Calculated properties

Formula; Symmetry; Case; Functional; Remark; Result; expt.
VOCl; Pmmn; -; SevenNet-0+D3(BJ) (machine-learned potential); -; atomic volume 16.4 Å³/atom; volume 16.44 Å³/atom (diffraction)
Mo2SeTe3; P3m1; +0.75% biaxial strain in the (0001) plane; CHGNet 0.3.0+D3(BJ) (machine-learned potential); -; atomic volume 23.3 Å³/atom; -
BZT (Ba₃ZnTa₂O₉); -; -; WC; -; computed energy gap 3.35 eV; -
SnHfSiO₆; #3; -; DFT (LDA); -; "unit cell dimension a 5.559 Å; b-axis length 6.280 Å; length of lattice vector c 5.665 Å; crystallographic density D_x 3.962 g/cm³; ⟨d_NN⟩ 1.750 Å; β (conventional cell) 116.8 °"; -
2H-SiGe; -; -; DFT-PBE; -; atomic volume 21.9 Å³/atom; -
scandium bismuth iron oxide ScBi₂FeO₆; #146; -; PET-OMat-S (machine-learned potential); -; bulk modulus B_0 103 GPa; -
vanadium selenide VSe₂; -; two-dimensional crystal, +2.4% biaxial strain in its plane; DFT-PBEsol; not the ground state; "⟨d_NN⟩ 2.474 Å; vertical distance between the top and bottom atoms 3.099 Å; minimum first-shell distance around V 2.474 Å; longest V bond length in the first coordination shell 2.474 Å"; -
sodium vanadium sulfide NaVS₂; #166; on the lattice of NaVSe2; DFT-PBEsol; -; total magnetic moment per atom 0.50 μB per atom; -
Hf₂ZrS₂Se₄; -; two-dimensional crystal, +2.25% uniaxial strain in its plane, at right angles to a shortest lattice vector; HSE06@PBE; -; electron affinity χ 4.57 eV; -
MoSTe; F-43m; -; PET-MAD-S 1.6 (machine-learned potential); -; "speed of sound (longitudinal, polycrystalline) 3.273 km/s; transverse acoustic velocity v_T in polycrystalline form 1.373 km/s; elastic Debye temperature θ_D 163.8 K"; -
intermetallic AgCd; #123; -; DFT-PBE; -; "elastic stiffness coefficient c13 74.35 GPa; elastic stiffness coefficient c33 75.59 GPa; elastic stiffness coefficient c44 45.70 GPa; ν_H 0.409; speed of sound (longitudinal, polycrystalline) 3.150 km/s; transverse acoustic velocity v_T in polycrystalline form 1.236 km/s"; -
lead bismuth vanadium oxide Pb₂BiVO₆; #123; at 2 GPa; DFT-PBEsol; not the ground state; total magnetic moment per atom 0.10 μB per atom; -